Calculations on PtF5 in P21/c with rev-vdW-DF2 (remark: open d shells are described poorly without a U) yield an atomic volume of 13.5 A^3/atom. As measured, PtF5 (P21/c) has a volume of 14.00 Å³/atom (293 K, diffraction).
Calculations on ε-Cu15Si4 with rev-vdW-DF2 yield an atomic volume of 12.0 A^3/atom. Experimentally, Cu15Si4 (I-43d) has a volume of 11.99 Å³/atom (diffraction).
Calculations on Nb5N6 in P63/mcm with rev-vdW-DF2 yield an atomic volume of 11.1 A^3/atom. In experiments on it, the volume is 11.02 Å³/atom (diffraction).
Calculations on ScBr3 in R-3 with rev-vdW-DF2 (remark: has imaginary modes) yield an atomic volume of 30.4 A^3/atom.
With RPBE, we obtain for Al in Fm-3m an atomic volume of 16.8 A^3/atom. Measurements on Al (Fm-3m) find a volume of 16.41 Å³/atom (diffraction).
Calculations on Ir3Si in I4/mcm with rev-vdW-DF2 yield an atomic volume of 13.9 A^3/atom.
With rev-vdW-DF2, we obtain for Zn22Zr in Fd-3m an atomic volume of 15.1 A^3/atom. Experimentally, it has a volume of 15.24 Å³/atom (diffraction).
Calculations on Sc7Cl12 in R-3 with rev-vdW-DF2 (remark: has imaginary modes; open d shells are described poorly without a U) yield an atomic volume of 21.9 A^3/atom.
Calculations on Nb2F5 in Im-3m with rev-vdW-DF2 (remark: has imaginary modes; open d shells are described poorly without a U) yield an atomic volume of 13.3 A^3/atom. When it is measured, the volume is 13.08 Å³/atom (diffraction).
With rev-vdW-DF2, we obtain for NiP3 in Im-3 an atomic volume of 15.0 A^3/atom. Measurements on it find a volume of 14.92 Å³/atom (diffraction).
Calculations on MoOBr4 in P-1 with rev-vdW-DF2 (remark: has imaginary modes) yield an atomic volume of 27.2 A^3/atom.
Calculations on monoclinic MoO2 in P21/c with rev-vdW-DF2 yield an atomic volume of 11.0 A^3/atom. Experimentally, it has a volume of 10.83 Å³/atom (diffraction).
With rev-vdW-DF2, we obtain for Zn7Nb6 in R-3m an atomic volume of 15.5 A^3/atom.
With rev-vdW-DF2, we obtain for IrP2 in P21/c an atomic volume of 15.4 A^3/atom.
With rev-vdW-DF2, we obtain for rocksalt VN (remark: has imaginary modes) an atomic volume of 8.6 A^3/atom. As measured, it has a volume of 8.82 Å³/atom (293 K, diffraction).
With rev-vdW-DF2, we obtain for C15 Al2Sc an atomic volume of 18.0 A^3/atom.
With rev-vdW-DF2, we obtain for B33 AlZr an atomic volume of 19.5 A^3/atom.
With rev-vdW-DF2, we obtain for V8O in P42/mnm (remark: open d shells are described poorly without a U) an atomic volume of 12.4 A^3/atom.
With rev-vdW-DF2, we obtain for Ru4Si3 in Pnma an atomic volume of 12.9 A^3/atom.
Calculations on AlB2-type ZrB2 in P6/mmm with rev-vdW-DF2 yield an atomic volume of 10.2 A^3/atom. As measured, ZrB2 (P6/mmm) has a volume of 10.18 Å³/atom (diffraction).
Calculations on γ′-AlNi3 with rev-vdW-DF2 yield an atomic volume of 11.2 A^3/atom.
Calculations on Al2Cu in I4/mcm (θ phase structure) with PBEsol yield an atomic volume of 14.5 A^3/atom. As measured, it has a volume of 14.96 Å³/atom (diffraction).
With rev-vdW-DF2, we obtain for MoAl12 in Im-3 an atomic volume of 16.7 A^3/atom.
With rev-vdW-DF2, we obtain for TiCl4 in P21/c (remark: has imaginary modes) an atomic volume of 29.9 A^3/atom. In the lab, TiCl4 (P21/c) shows a volume of 29.62 Å³/atom (150 K, diffraction).